At the r2SCAN+D3(BJ) level, MgZn2O3 (10-10) [#164] (7.8 Å thick layer) shows a surface formation energy of 2.61 J m-2.

At the SevenNet-0 (machine-learned potential) level, a neutral Au vacancy (next to 5 In and 3 Sn) in Au4In4Sn3Sb [P1] (36-atom cell, from the pure elements) shows an E_f of 0.91 eV.

At the r²SCAN level, NaFeO6I (11-20) [#149] (7.5 Å thick layer) shows an average nearest-neighbor distance of 1.860 Å, a distance between the top and bottom atomic planes of the slab of 7.920 Å and a min. internuclear distance of 1.612 Å.

At the PBEsol level, ZrNbCGe (11-20) [#164] (6.5 Å thick layer) shows a work function Φ of 3.67 eV.

According to r²SCAN, MoWS3 [#6] has a N(E) within ~0.4 eV of E_F of 0.359 states/eV per atom and a mixing enthalpy with respect to P21/m Mo2S3 and P21/m W2S3 of -8.104 meV/atom.

According to HSE06, Nb2VW [#123] (remark: not the ground state; doubtful) has a N(E) within ~0.4 eV of E_F of 1.064 states/eV per atom.

At the HSE06 level, double perovskite La2ZnRhO6 (010) (11.3 Å thick layer) shows a maximum local spin moment of 0.604 Bohr magnetons.

According to r²SCAN, Cu2ZnGeS2Te2 [#42] has an a-axis lattice constant of 7.925 Å, a b of 8.097 Å, a c-axis length of 11.29 Å, a mass density of 5.357 g/cm³, an average nearest-neighbor distance of 2.384 Å and an average distance d_avg from Ge to the 4 nearest atoms of 2.452 Å.

At the LDA level, VSiSb (100) [#129] (5.3 Å thick layer) shows a spin polarisation of the electronic states near the Fermi level of -5.79 % and a maximum local spin moment of 1.769 Bohr magnetons.

At the HSE06 level, substitutional N on the C site in Mn2ZnC [#166] (1-in-7 replacement) shows a N(E) within ~0.4 eV of E_F of 0.336 states/eV per atom, a spin polarisation of the electronic states near the Fermi level of -10.55 % and a maximum local spin moment of 3.394 Bohr magnetons.

According to LDA, Au8Sn (001) [#139] (6.1 Å thick layer) has a N(E) within ~0.2 eV of E_F of 0.185 states/eV per atom.

At the r²SCAN level, LiBa3Ta2O9 [#164] shows an a-axis lattice constant of 5.806 Å and a c-axis length of 7.198 Å.

According to vdW-DF2, PdAgZn2 (110) [#123] (8.0 Å thick layer) (remark: doubtful) has a N(E) within ~0.2 eV of E_F of 0.321 states/eV per atom.

According to HSE06+D3(BJ), Hg2Sb12Se7Te14 [#1] (closely spaced impurity pair) has a computed largest gap near E_F of 0.616 eV.

According to PBEsol, a neutral Ru vacancy in LaRu2GeN [Cmcm] (30-atom cell) has a N(E) within ~0.4 eV of E_F of 0.561 states/eV per atom.

When KBr (Fm-3m) is measured, the volume is 35.94 Å³/atom (diffraction). According to r²SCAN, KBr [#160] has a volume of 36.3 A^3/atom.